Simulation summary

- trigonal Zn₃S₂Se (P3m1, #156): Stillinger-Weber (force field) V/N 20.9 Å³ per atom
- monoclinic LaAsTe₃ (P2₁/m, #11), +3% uniaxial strain along [100]: DFT (PBE) unit-cell edge length a 6.217 angstrom, unit-cell parameter b 7.281 angstrom, lattice parameter c 7.235 angstrom, crystal density 6.231 g/cm³, mean nearest-neighbour (NN) spacing 2.777 angstrom, shortest As–neighbor distance in the first coordination shell 2.644 angstrom
- rhombohedral Ni₃Co₃FeMn (R3̄m, #166), -1.5% biaxial strain in the (0001) plane: DFT (PBEsol) (remark: doubtful) E(ε) − E(0) 8.352 meV atom⁻¹
- orthorhombic NiNaF₃ (Cmcm, #63): DFT (PBEsol) crystal density 4.163 g/cm³, mean nearest-neighbour (NN) spacing 2.057 angstrom, unit-cell edge length a 3.022 angstrom, unit-cell parameter b 10.00 angstrom, lattice parameter c 7.319 angstrom, average nearest-neighbor distance at the 6-coordinate Ni site 2.007 angstrom; vs observed: a = 3.029, b = 10.053, c = 7.394 Å (293 K, diffraction, on the paper's own axes)
- full-Heusler SnNi₂Ti: LAK density of states within about 0.2 eV of the Fermi energy 0.621 states/eV per atom, avg. Fermi velocity v_F 3.241 10⁵ m/s
- hexagonal MgCo₄Ge (P6̄m2, #187), at 5 GPa: DFT-LDA total magnetic moment per atom 0.52 μ_B/atom
- rhombohedral Al₂GaScO₆ (R3, #146): DFT (PBEsol) CBM effective mass 0.44 m_e
- monoclinic Ni₂PdFe₃ (C2/m, #12), -2% biaxial strain in the (001) plane: DFT (PBEsol) density of states within about 0.2 eV of the Fermi energy 0.844 states/eV per atom, spin polarization near the Fermi level -50.19 %, largest atomic spin magnetic moment 2.672 μ_B, E(ε) − E(0) 9.931 meV atom⁻¹, half-trace of the in-plane stress tensor (compression negative) -6.890 GPa
- orthorhombic Sn₄Cu (Ccce, #68), +2% biaxial strain in the (001) plane: DFT-LDA V/N 23.4 Å³ per atom
- tetragonal WLaKO₄ (I4mm, #107): MACE-MPA-0 (machine-learned potential) lowest zone-center optical phonon frequency (negative if imaginary) -74.21 cm⁻¹
- Ge3Si (P-4m2), -3% biaxial strain in the (100) plane: r2SCAN meta-GGA (remark: without LO-TO splitting) maximum zone-center phonon frequency (no LO-TO splitting) 426 cm⁻¹
- Bi₂BrICl₄, freestanding sheet, +1.5% biaxial strain in its plane: DFT (PBE) (remark: doubtful) E_vac − E_VBM 7.29 eV
- hexagonal ReMoTe₄ (P6̄m2, #187): LDA (VWN) total magnetic moment per atom 0.00 μ_B/atom
- rutile-type VF₂: PBE+U m_h* (harmonic average over directions) 3.101 m_e, largest atomic spin magnetic moment 2.790 μ_B
- monoclinic Ge₅Si₁₁ (Pm, #6): PET-MAD-S 1.6 (machine-learned potential) V/N 20.9 Å³ per atom
- VAu2Cu (Fmmm): DFT (PBE) V/N 15.9 Å³ per atom